| formula | space group | system | theory | result | measured |
|---|---|---|---|---|---|
| sodium copper arsenide (Na₅CuAs₂) | R3̄m, no. 166 | - | MACE-MPA-0 (machine-learned potential) | shear modulus (VRH average) 10.30 GPa; isotropic Young's modulus in the Voigt–Reuss–Hill (VRH) scheme 27.72 GPa; c11 55.60 GPa; c12 23.82 GPa; c13 10.25 GPa; c33 68.96 GPa | - |
| strontium barium antimonide (SrBaSb) | I4/mmm, no. 139 | - | PET-MAD-S 1.6 (machine-learned potential) | shear modulus (VRH average) 20.66 GPa; isotropic Young's modulus in the Voigt–Reuss–Hill (VRH) scheme 49.98 GPa; c11 52.24 GPa; c12 7.65 GPa; c13 17.28 GPa; c33 77.46 GPa | - |
| Pd-Cu-In-Ga compound Pd₄Cu₂InGa | I4/mmm, no. 139 | - | PET-OMat-S (machine-learned potential) | shear modulus (VRH average) 51.82 GPa; isotropic Young's modulus in the Voigt–Reuss–Hill (VRH) scheme 138.5 GPa; c11 216.8 GPa; c12 84.51 GPa; c13 122.2 GPa; c33 175.8 GPa | - |
| ZnNi2Br6 | P-31m | - | rVV10 | shear modulus (VRH average) 13.31 GPa; isotropic Young's modulus in the Voigt–Reuss–Hill (VRH) scheme 34.49 GPa; c11 76.19 GPa; c12 25.81 GPa; c13 12.31 GPa; c33 30.80 GPa | - |
| Ca-Ag-Pb-Sn compound Ca₂Ag₂PbSn₃ | Cm, no. 8 | at 0.5 GPa | SevenNet-l3i5 (machine-learned potential) | shear modulus (VRH average) 9.49 GPa; isotropic Young's modulus in the Voigt–Reuss–Hill (VRH) scheme 26.72 GPa; Poisson's ratio (Voigt–Reuss–Hill average) 0.408; speed of sound (longitudinal, polycrystalline) 2.983 km s⁻¹; transverse elastic wave velocity in the polycrystal 1.178 km s⁻¹; Debye temperature from elastic constants 134.0 K | - |
| Rh-Pt-Ni compound RhPt₅Ni₄ | P4/mmm, no. 123 | - | MACE-MPA-0 (machine-learned potential) | shear modulus (VRH average) 87.07 GPa; isotropic Young's modulus in the Voigt–Reuss–Hill (VRH) scheme 231.6 GPa; c11 361.8 GPa; c12 143.8 GPa; c13 188.5 GPa; c33 282.2 GPa | - |
| Rb2ZnHgF6 | Fm-3m | - | GGA-PBEsol | shear modulus (VRH average) 21.62 GPa; isotropic Young's modulus in the Voigt–Reuss–Hill (VRH) scheme 58.62 GPa; c11 108.3 GPa; c12 47.49 GPa; c44 17.15 GPa; Poisson's ratio (Voigt–Reuss–Hill average) 0.356 | - |
| Sr-Rh-Pd compound Sr₂Rh₂Pd | Immm, no. 71 | - | PET-OMat-S (machine-learned potential) | shear modulus (VRH average) 27.88 GPa; isotropic Young's modulus in the Voigt–Reuss–Hill (VRH) scheme 74.02 GPa; Poisson's ratio (Voigt–Reuss–Hill average) 0.328; speed of sound (longitudinal, polycrystalline) 3.956 km s⁻¹; transverse elastic wave velocity in the polycrystal 2.003 km s⁻¹; Debye temperature from elastic constants 234.0 K | - |
| CsRbCd₂SbAs | P1, no. 1 | - | PET-OMAD-S (machine-learned potential) | shear modulus (VRH average) 12.25 GPa; isotropic Young's modulus in the Voigt–Reuss–Hill (VRH) scheme 30.56 GPa; highest Gamma-point phonon wavenumber of the calculated cell 154.6 cm^-1; ΔE vs. Imm2 order 0.521 meV atom⁻¹; Poisson's ratio (Voigt–Reuss–Hill average) 0.247; speed of sound (longitudinal, polycrystalline) 2.569 km s⁻¹ | - |
| ordered LaP₀.₅As₀.₅ | P4/mmm, no. 123 | - | r²SCAN | shear modulus (VRH average) 45.84 GPa; isotropic Young's modulus in the Voigt–Reuss–Hill (VRH) scheme 113.7 GPa; c11 130.5 GPa; c12 60.25 GPa; c13 27.73 GPa; c33 163.7 GPa | - |
| Ca2NiCd3Ga4 | P-4m2 | - | MACE-MPA-0 (machine-learned potential) | shear modulus (VRH average) 8.58 GPa; isotropic Young's modulus in the Voigt–Reuss–Hill (VRH) scheme 24.23 GPa; c11 58.86 GPa; c12 33.42 GPa; c13 41.06 GPa; c33 71.79 GPa | - |
| Ru-Ni-Sn compound Ru₅Ni₂Sn₄ | P3m1, no. 156 | - | PET-OMat-S (machine-learned potential) | shear modulus (VRH average) 41.80 GPa; isotropic Young's modulus in the Voigt–Reuss–Hill (VRH) scheme 115.9 GPa; c11 257.2 GPa; c12 143.6 GPa; c13 122.3 GPa; c33 244.5 GPa | - |
| lanthanum iridium cobalt oxide (LaIrCoO₆) | P312, no. 149 | - | MACE-MPA-0 (machine-learned potential) | shear modulus (VRH average) 37.47 GPa; isotropic Young's modulus in the Voigt–Reuss–Hill (VRH) scheme 101.6 GPa; c11 172.1 GPa; c12 93.43 GPa; c13 90.14 GPa; c33 164.0 GPa | - |
| alpha-tungsten monoboride | I4₁/amd, no. 141 | - | PET-OMat-S (machine-learned potential) | shear modulus (VRH average) 172.6 GPa; isotropic Young's modulus in the Voigt–Reuss–Hill (VRH) scheme 441.9 GPa; c11 531.2 GPa; c12 229.4 GPa; c13 241.1 GPa; c33 534.0 GPa | WB (β, orthorhombic Bf CrB-type, Cmcm): Young's modulus 608 GPa |
| lanthanum copper nitride (La₂CuN₃) | Immm, no. 71 | - | MACE-MPA-0 (machine-learned potential) | shear modulus (VRH average) 52.15 GPa; isotropic Young's modulus in the Voigt–Reuss–Hill (VRH) scheme 138.5 GPa; Poisson's ratio (Voigt–Reuss–Hill average) 0.328; speed of sound (longitudinal, polycrystalline) 5.390 km s⁻¹; transverse elastic wave velocity in the polycrystal 2.727 km s⁻¹; Debye temperature from elastic constants 368.0 K | - |
| Mn-Co-In compound MnCo₂In | Fm3̄m, no. 225 | - | MACE-MPA-0 (machine-learned potential) | shear modulus (VRH average) 65.67 GPa; isotropic Young's modulus in the Voigt–Reuss–Hill (VRH) scheme 170.8 GPa; c11 181.0 GPa; c12 124.0 GPa; c44 113.6 GPa; Poisson's ratio (Voigt–Reuss–Hill average) 0.301 | - |
| Ga5N2P2Sb | I-4m2 | - | PET-OMat-S (machine-learned potential) | shear modulus (VRH average) 40.77 GPa; isotropic Young's modulus in the Voigt–Reuss–Hill (VRH) scheme 105.0 GPa; c11 138.9 GPa; c12 56.59 GPa; c13 58.48 GPa; c33 118.5 GPa | - |
| cubic BaZrO3 | Pm-3m | - | r²SCAN | shear modulus (VRH average) 101.0 GPa; isotropic Young's modulus in the Voigt–Reuss–Hill (VRH) scheme 251.2 GPa; c11 321.4 GPa; c12 84.88 GPa; c44 90.81 GPa | shear modulus 103 GPa (cubic perovskite), Young's modulus 240.5 GPa (polycrystal, 96% dense, 298 K) |
| strontium calcium antimonide (SrCaSb) | I4/mmm, no. 139 | - | PET-MAD-S 1.6 (machine-learned potential) | shear modulus (VRH average) 26.52 GPa; isotropic Young's modulus in the Voigt–Reuss–Hill (VRH) scheme 63.90 GPa; c11 64.93 GPa; c12 21.04 GPa; c13 17.05 GPa; c33 86.35 GPa | - |
| GdSiO | R-3m | - | MACE-MPA-0 (machine-learned potential) | shear modulus (VRH average) 66.33 GPa; isotropic Young's modulus in the Voigt–Reuss–Hill (VRH) scheme 167.3 GPa; c11 201.6 GPa; c12 85.42 GPa; c13 61.13 GPa; c33 232.1 GPa | - |
| francium copper silver phosphide (Fr₃CuAg₂P₂) | C2/m, no. 12 | - | PET-MAD-S 1.6 (machine-learned potential) | shear modulus (VRH average) 8.02 GPa; isotropic Young's modulus in the Voigt–Reuss–Hill (VRH) scheme 21.75 GPa; Poisson's ratio (Voigt–Reuss–Hill average) 0.356; speed of sound (longitudinal, polycrystalline) 2.353 km s⁻¹; transverse elastic wave velocity in the polycrystal 1.113 km s⁻¹; Debye temperature from elastic constants 117.0 K | - |
| W-Co-Al compound W₃Co₃Al₂ | R32, no. 155 | - | EAM (force field) | shear modulus (VRH average) 56.84 GPa; isotropic Young's modulus in the Voigt–Reuss–Hill (VRH) scheme 154.1 GPa; c11 263.0 GPa; c12 144.9 GPa; c13 139.5 GPa; c33 229.2 GPa | - |
| gold bismuth oxide (AuBi₃O₆) | P2/m, no. 10 | - | GGA-PBEsol | shear modulus (VRH average) 28.76 GPa; isotropic Young's modulus in the Voigt–Reuss–Hill (VRH) scheme 77.94 GPa; Poisson's ratio (Voigt–Reuss–Hill average) 0.355; speed of sound (longitudinal, polycrystalline) 3.572 km s⁻¹; transverse elastic wave velocity in the polycrystal 1.694 km s⁻¹; Debye temperature from elastic constants 228.9 K | - |
| AgCuCdSiS₄ | I4̄, no. 82 | - | MACE-MPA-0 (machine-learned potential) | shear modulus (VRH average) 19.77 GPa; isotropic Young's modulus in the Voigt–Reuss–Hill (VRH) scheme 53.48 GPa; c11 83.92 GPa; c12 57.27 GPa; c13 50.19 GPa; c33 68.52 GPa | - |
| CuAgP₂O₄ | P1, no. 1 | - | MACE-MPA-0 (machine-learned potential) | shear modulus (VRH average) 17.66 GPa; isotropic Young's modulus in the Voigt–Reuss–Hill (VRH) scheme 46.67 GPa; Poisson's ratio (Voigt–Reuss–Hill average) 0.322; speed of sound (longitudinal, polycrystalline) 4.133 km s⁻¹; transverse elastic wave velocity in the polycrystal 2.120 km s⁻¹; Debye temperature from elastic constants 282.2 K | - |
| Na₂SiMoN₄ | I4̄, no. 82 | on the lattice of Na2GeMoN4 | PET-OMat-S (machine-learned potential) | shear modulus (VRH average) 49.93 GPa; isotropic Young's modulus in the Voigt–Reuss–Hill (VRH) scheme 119.3 GPa; c11 126.9 GPa; c12 13.59 GPa; c13 47.87 GPa; c33 117.5 GPa | - |
| Zn4SeSTe2 | Aem2 | - | GGA-PBEsol | shear modulus (VRH average) 27.39 GPa; isotropic Young's modulus in the Voigt–Reuss–Hill (VRH) scheme 71.31 GPa; Poisson's ratio (Voigt–Reuss–Hill average) 0.302; speed of sound (longitudinal, polycrystalline) 4.226 km s⁻¹; transverse elastic wave velocity in the polycrystal 2.252 km s⁻¹ | - |
| Ta₆CuC₃S₆ | C2/m, no. 12 | - | MACE-MPA-0 (machine-learned potential) | shear modulus (VRH average) 53.52 GPa; isotropic Young's modulus in the Voigt–Reuss–Hill (VRH) scheme 135.0 GPa; Poisson's ratio (Voigt–Reuss–Hill average) 0.261; speed of sound (longitudinal, polycrystalline) 4.220 km s⁻¹; transverse elastic wave velocity in the polycrystal 2.400 km s⁻¹; Debye temperature from elastic constants 319.3 K | - |
| RuNi3Al4 | P4/mmm | - | PET-OMat-S (machine-learned potential) | shear modulus (VRH average) 88.87 GPa; isotropic Young's modulus in the Voigt–Reuss–Hill (VRH) scheme 226.6 GPa; c11 253.3 GPa; c12 117.6 GPa; c13 134.0 GPa; c33 234.2 GPa | - |
| lutetium ruthenium gallium carbide (LuRu₂GaC) | Cmcm, no. 63 | - | PET-OMat-S (machine-learned potential) | shear modulus (VRH average) 71.63 GPa; isotropic Young's modulus in the Voigt–Reuss–Hill (VRH) scheme 185.9 GPa; Poisson's ratio (Voigt–Reuss–Hill average) 0.297; speed of sound (longitudinal, polycrystalline) 4.947 km s⁻¹; transverse elastic wave velocity in the polycrystal 2.656 km s⁻¹; Debye temperature from elastic constants 358.0 K | - |
| V-Mn-Mo compound VMn₄Mo₅ | P4/mmm, no. 123 | - | PET-OMat-S (machine-learned potential) | shear modulus (VRH average) 65.59 GPa; isotropic Young's modulus in the Voigt–Reuss–Hill (VRH) scheme 177.0 GPa; c11 273.4 GPa; c12 160.2 GPa; c13 150.1 GPa; c33 289.6 GPa | - |
| samarium cesium selenide (SmCsSe₂) | R3̄m, no. 166 | - | PET-OMat-S (machine-learned potential) | shear modulus (VRH average) 20.03 GPa; isotropic Young's modulus in the Voigt–Reuss–Hill (VRH) scheme 49.98 GPa; c11 61.90 GPa; c12 17.10 GPa; c13 19.41 GPa; c33 61.49 GPa | - |